We ran r2SCAN+U on alpha-cupric molybdate [#2] (remark: the magnetic order is undecided) and found that its maximum magnetic moment on an individual atom is 0.75 μB, its magnetization is 0.04 T and its E(lowest non-FM order) − E(FM) is -1 meV per magnetic atom. When tetragonal Co2CaAs2 [#139] is calculated with DFT-r2SCAN, the maximum magnetic moment on an individual atom is 0.86 μB, the magnetization is 0.24 T, the absolute value of the spin polarization at E_F is 16 % and the E(lowest non-FM order) − E(FM) is 9 meV per magnetic atom. When it is measured, the ordered moment is 0.37 μB (for Co, 10 K, saturation magnetisation). When ScCo2Sn [Fm-3m] is calculated with DFT-r2SCAN, the maximum magnetic moment on an individual atom is 1.31 μB, the magnetization is 0.00 T, the absolute value of the spin polarization at E_F is 0.00 % and the E(lowest non-FM order) − E(FM) is -57 meV per magnetic atom. Experimentally, ScCo2Sn (Fm-3m) has an ordered moment of 0.55 μB (for Co, magnetization at 5 K) and a saturation moment per atom of 0.255 μB (at 4.2 or 5 K). We ran DFT-r2SCAN on trigonal Mn5Zn6Ge3N14 [#143] and found that its maximum magnetic moment on an individual atom is 3.34 μB, its magnetization is 0.00 T and its E(lowest non-FM order) − E(FM) is -14 meV per magnetic atom. We ran DFT-r2SCAN on CrTe [P63/mmc] and found that its maximum magnetic moment on an individual atom is 3.86 μB, its magnetization is 0.98 T, its absolute value of the spin polarization at E_F is 100 % and its E(lowest non-FM order) − E(FM) is 54 meV per magnetic atom. In the lab, CrTe (NiAs type, P63/mmc) shows an ordered moment of 2.45 μB (for Cr) and a saturation magnetisation of 0.31 T (293 K). We ran r2SCAN+U on orthorhombic TaTiO4 [#22] (remark: the magnetic order is undecided) and found that its maximum magnetic moment on an individual atom is 0.68 μB, its magnetization is 0.15 T, its absolute value of the spin polarization at E_F is 57 % and its E(lowest non-FM order) − E(FM) is 1 meV per magnetic atom. We ran DFT-r2SCAN on hexagonal Os3FeRe4 [#187] and found that its maximum magnetic moment on an individual atom is 2.26 μB, its magnetization is 0.00 T, its absolute value of the spin polarization at E_F is 0.00 % and its E(lowest non-FM order) − E(FM) is -14 meV per magnetic atom. When B2 CoSc is calculated with DFT-r2SCAN, the maximum magnetic moment on an individual atom is 1.19 μB, the magnetization is 0.00 T and the absolute value of the spin polarization at E_F is 0.00 %. When monoclinic Y2Gd2O4TeF2 [#14] is calculated with DFT-r2SCAN, the maximum magnetic moment on an individual atom is 6.84 μB, the magnetization is 0.00 T and the E(lowest non-FM order) − E(FM) is -3 meV per magnetic atom. We ran DFT-r2SCAN on rhombohedral PdNi6 [#148] and found that its maximum magnetic moment on an individual atom is 0.85 μB, its magnetization is 0.73 T, its absolute value of the spin polarization at E_F is 78 % and its E(lowest non-FM order) − E(FM) is 81 meV per magnetic atom. When monoclinic V2FeS4 [#12] is calculated with DFT-r2SCAN, the maximum magnetic moment on an individual atom is 3.34 μB, the magnetization is 0.00 T, the absolute value of the spin polarization at E_F is 100 % and the E(lowest non-FM order) − E(FM) is -53 meV per magnetic atom. When cubic PbKO3 [#221] is calculated with r2SCAN+rVV10, the maximum magnetic moment on an individual atom is 0.34 μB, the magnetization is 0.15 T, the absolute value of the spin polarization at E_F is 99 % and the E(lowest non-FM order) − E(FM) is 22 meV per magnetic atom. We ran DFT-r2SCAN on SrGaO3 [Pm-3m] and found that its maximum magnetic moment on an individual atom is 0.32 μB, its magnetization is 0.20 T, its absolute value of the spin polarization at E_F is 100 % and its E(lowest non-FM order) − E(FM) is 8 meV per magnetic atom. When Ba6Pt2Si [P-3m1] is calculated with r2SCAN+rVV10 (remark: the magnetic order is undecided), the maximum magnetic moment on an individual atom is 0.43 μB, the magnetization is 0.00 T, the absolute value of the spin polarization at E_F is 0.00 % and the E(lowest non-FM order) − E(FM) is -1 meV per magnetic atom. We ran DFT-r2SCAN on monoclinic CrGa5Mn4Li5Te15 [#8] (remark: the magnetic order is undecided) and found that its maximum magnetic moment on an individual atom is 4.34 μB, its magnetization is 0.05 T and its E(lowest non-FM order) − E(FM) is -39 meV per magnetic atom. When orthorhombic Al2FeMn [#47] is calculated with DFT-r2SCAN, the maximum magnetic moment on an individual atom is 3.30 μB, the magnetization is 0.00 T and the absolute value of the spin polarization at E_F is 0.00 %. In experiments on Al2FeMn (alloy, Pm-3m), the saturation moment per atom is 0.4725 μB (5 K, vibrating sample magnetometry). We ran r2SCAN+U+rVV10 on LiCaMgFeO4 [P21/m] and found that its maximum magnetic moment on an individual atom is 3.81 μB, its magnetization is 0.00 T and its E(lowest non-FM order) − E(FM) is -85 meV per magnetic atom. When orthorhombic Pt2CuO3 [#66] is calculated with r2SCAN+rVV10, the maximum magnetic moment on an individual atom is 0.58 μB, the magnetization is 0.00 T and the E(lowest non-FM order) − E(FM) is -35 meV per magnetic atom. We ran r2SCAN+U on FeAuO2 [P63/mmc] and found that its maximum magnetic moment on an individual atom is 3.99 μB, its magnetization is 0.00 T and its E(lowest non-FM order) − E(FM) is -15 meV per magnetic atom. We ran r2SCAN+U on NiVSi2O7 [P1] and found that its maximum magnetic moment on an individual atom is 1.71 μB, its magnetization is 0.00 T and its E(lowest non-FM order) − E(FM) is -2 meV per magnetic atom. When orthorhombic Mn2Nd2O7 [#36] is calculated with r2SCAN+U (remark: 4f moments left out), the maximum magnetic moment on an individual atom is 2.54 μB, the magnetization is 0.00 T and the E(lowest non-FM order) − E(FM) is -5 meV per magnetic atom. When monoclinic GaNiO2 [#11] is calculated with DFT-r2SCAN, the maximum magnetic moment on an individual atom is 0.91 μB, the magnetization is 0.00 T and the E(lowest non-FM order) − E(FM) is -29 meV per magnetic atom. When tetragonal manganese antimony nitride (Mn3SbN) [#115] is calculated with DFT-r2SCAN, the maximum magnetic moment on an individual atom is 3.78 μB, the magnetization is 0.00 T, the absolute value of the spin polarization at E_F is 0.00 % and the E(lowest non-FM order) − E(FM) is -338 meV per magnetic atom. As measured, Mn3SbN (T1 tetragonal (c/a > 1), P4/mmm) has an ordered moment of 0.3 μB (for Mn, Mn(III) site, neutron diffraction). When tetragonal GaCu2LiS4 [#82] is calculated with DFT-r2SCAN (remark: the magnetic order is undecided), the maximum magnetic moment on an individual atom is 0.20 μB, the magnetization is 0.07 T, the absolute value of the spin polarization at E_F is 8 % and the E(lowest non-FM order) − E(FM) is 3 meV per magnetic atom.